DFT results

fluorite-type Al2Cu (space group Fm-3m) by DFT (PBE) → lowest optical phonon frequency at Γ (imaginary shown as negative) 262.8 1/cm
Al$_2$NP (space group P3m1), -4.5% biaxial strain in the (0001) plane, other dimensions held by B3LYP → computed minimum direct energy gap 0.378 eV
Co$_2$SrP$_4$ (space group Fddd) by DFT (PBE) → lattice parameter a 5.199 Å, length of lattice vector b 9.341 Å, c lattice constant 19.14 Å
AgYCs$_2$F$_6$ (space group Fm-3m), +1.5% biaxial strain in the (110) plane by r2SCAN meta-GGA → lowest optical phonon frequency at Γ (imaginary shown as negative) 35.48 1/cm, average ε$_∞$ 2.380, directionally averaged long-wavelength refractive index 1.543
SrNa$_2$GeS$_4$ (space group I-42m) by HSE06@PBE → computed E$_g$ 3.6 eV [expt.: SrNa2GeS4 (R3c): band gap = 3.8 eV (powder, optical absorption edge)]
CdPbGeTe$_4$ (space group I-4) by PET-MAD-S 1.6 (machine-learned potential) → cell volume per atom 39 Å³/atom
SnCu$_6$Ge (space group Pmm2), +3% uniaxial strain along [001] by DFT (PBE) → cell volume per atom 14 Å³/atom
AlGaO$_3$ (space group R3c) by LAK → computed minimum direct energy gap 4.740 eV [expt.: AlGaO3 (alloy, R-3c): band gap = 6.45 eV (film, XPS energy-loss onset)]
GeSi$_2$N$_4$ (space group R3m), at 7.5 GPa by CHGNet 0.3.0 (machine-learned potential) → cell volume per atom 9 Å³/atom
MoWS$_3$Te (space group P3m1), +2% biaxial strain in the (0001) plane by DFT-LDA → strain energy per atom 11.45 meV atom⁻¹, ⟨σ$_∥$⟩ (tension positive) 5.038 GPa
Ni$_3$Fe$_2$ (space group R-3m), +1.5% biaxial strain in the (0001) plane by MACE-MPA-0 (machine-learned potential) → strain energy per atom 5.599 meV atom⁻¹, ⟨σ$_∥$⟩ (tension positive) 5.044 GPa
WSTe (space group R3m), -0.5% biaxial strain in the (0001) plane by PBE+D3(BJ) (remark: without LO-TO splitting) → highest phonon wavenumber at q = 0 (without LO–TO splitting) 395 1/cm
SiSH$_2$ (space group P4/mmm) by rev-vdW-DF2 → formation energy from the elements 0.1 eV/atom
Nb$_3$Hf$_3$CN$_5$ (space group P2/m) by PET-MAD-S 1.6 (machine-learned potential) → formation energy from the elements -1.5 eV/atom
PbSi$_4$C$_7$ (space group P-6), at 3 GPa by GLLB-SC → computed minimum direct energy gap 1.076 eV
PtZr$_3$S$_8$ (space group R-3m), -1% biaxial strain in the (11-20) plane by DFT (PBE) → lattice parameter a 7.364 Å, c lattice constant 17.05 Å, density 4.477 g cm⁻³, average nearest-neighbor distance 2.494 Å, shortest bond length from Zr to its first coordination sphere 2.558 Å, maximum first-shell Zr–neighbour separation r$_{max}$ 2.582 Å
Si$_4$GeSn$_3$ (space group P2), +3% uniaxial strain along [010] by PET-MAD-S 1.6 (machine-learned potential) → strain energy per atom 4.925 meV atom⁻¹, uniaxial stress (+ tensile, − compressive) 2.097 GPa
La-123 (Cu$_3$LaBa$_2$O$_7$), -1% uniaxial strain along [001] by optB88-vdW (remark: doubtful) → D(E) averaged from about 0.4 eV below to about 0.4 eV above E$_F$ 0.391 states/eV per atom
TiCuRbN$_2$ (space group P-4m2), +1.6% biaxial strain in the (110) plane, other dimensions held by PET-OMat-S+D3(BJ) (machine-learned potential) → strain energy per atom 5.070 meV atom⁻¹, ⟨σ$_∥$⟩ (tension positive) 2.963 GPa
Hg$_2$STe (space group Pmmn) by DFT (PBEsol) → density 9.810 g cm⁻³, average nearest-neighbor distance 2.751 Å, lattice parameter a 3.978 Å, length of lattice vector b 5.843 Å, c lattice constant 8.168 Å, average distance from the Hg site to its 6 nearest neighbors 2.878 Å
GaBN2 (space group P-6m2) by rev-vdW-DF2 (remark: doubtful) → harmonic mean of the directional hole effective masses 0.516 mₑ
In3AlN4 (space group P3m1) by DFT (PBEsol) → arithmetic mean of the Voigt and Reuss shear moduli 61.22 GPa, E$_{Hill}$ 161.4 GPa, elastic tensor component C$_{11}$ 229.9 GPa, elastic tensor component C$_{12}$ 107.2 GPa, elastic tensor component C$_{13}$ 96.44 GPa
θ-Al$_2$O$_3$ (space group C2/m) by WC → cell volume per atom 9 Å³/atom [expt.: volume = 9.37 Å³/atom (diffraction)]
Al$_2$PAs (space group R3m), +1.5% biaxial strain in the (0001) plane, other dimensions held by MACE-MPA-0 (machine-learned potential) → strain energy per atom 6.488 meV atom⁻¹, ⟨σ$_∥$⟩ (tension positive) 3.063 GPa